Calculated properties

DFT (PBEsol) gives Na6LiAgS4 in C2/m (-1% biaxial strain in the (010) plane) a volume of 22.5 Å³ per atom. DFT (PBE) gives the Ni-Cu-Hg compound NiCu2Hg in P4/mmm, no. 123 a volume of 13.8 Å³ per atom. r2SCAN meta-GGA predicts that VWGe4 (vanadium tungsten germanide) in Pmc21, no. 26 has a volume of 15.4 Å³ per atom. PET-MAD-S 1.6 (machine-learned potential) gives Li2AgSb (lithium silver antimonide) in Cmcm, no. 63 ((001) in-plane biaxial strain of +0.8%) a volume of 20.9 Å³ per atom. In experiments on unstrained Li2AgSb (F-43m), the volume is 17.83 Å³/atom (diffraction). PET-OMat-S (machine-learned potential) predicts that Li2AuSn in F-43m (at 3 GPa) has a volume of 16.7 Å³ per atom. Experiment gives Li2AuSn (F-43m) at ambient pressure a volume of 16.68 Å³/atom (diffraction). PBE+D3(BJ) gives Na3Cl2Br in P-6m2, no. 187 a volume of 23.3 Å³ per atom. DFT (PBE) predicts that InGaN2 (indium gallium nitride) in R3m, no. 160 has a volume of 13.9 Å³ per atom. MACE-MPA-0 (machine-learned potential) predicts that Cs2ClBr in P4/mmm (-3% biaxial strain in the (001) plane) has a volume of 37.8 Å³ per atom. PBE+D3(BJ) predicts that Nb2WMoSe8 in Imm2 (-3% biaxial strain in the (010) plane) has a volume of 19.5 Å³ per atom. DFT (PBE) predicts that Ni3Pd in Fm-3m (at 7.5 GPa) has a volume of 11.8 Å³ per atom. optB88-vdW predicts that MoPI in P-6m2, no. 187 has a volume of 25.3 Å³ per atom. DFT (PBEsol) predicts that PtCoNi2Ge2Si2 in Pm, no. 6 has a volume of 13.1 Å³ per atom.